Computed values

crystal; symmetry; functional; formation energy [eV atom⁻¹]; lab value
NaBaP3O9; P212121; rVV10; -2.49; -
C15 LaPt2; Fd-3m; r2SCAN+D3; -1.16; -
HfAu2; I4/mmm; PET-OMATPES (a learned potential that was trained on r2SCAN), at its own relaxed structure and not DFT's; -0.61; -
Sn2Ga2S5; Pna2_1, orthorhombic; vdW-DF2; -0.67; -
La3CuO2S3; Pnma; revPBE; -2.31; -
braunite (Mn7SiO12); -; SCAN; -2.23; formation enthalpy -4261 kJ/mol (braunite, powder, 298.15 K, phase equilibrium with third-law analysis)
Cu2PbO2; C2/c, monoclinic; r2SCAN0; -0.83; -
MnCuO2; C2/m, monoclinic; rVV10; -1.37; -
Heusler MnRu2Si; -; BEEF-vdW, with its ensemble's spread; -0.49; -
Ga2EuSe4; Fddd, orthorhombic; rev-vdW-DF2; -1.03; -
LuAg2; I4/mmm; r2SCAN+rVV10; -0.32; -
Be2C; Fm-3m; GGA-PBEsol; -0.25; formation enthalpy -28 kcal/mol (cubic)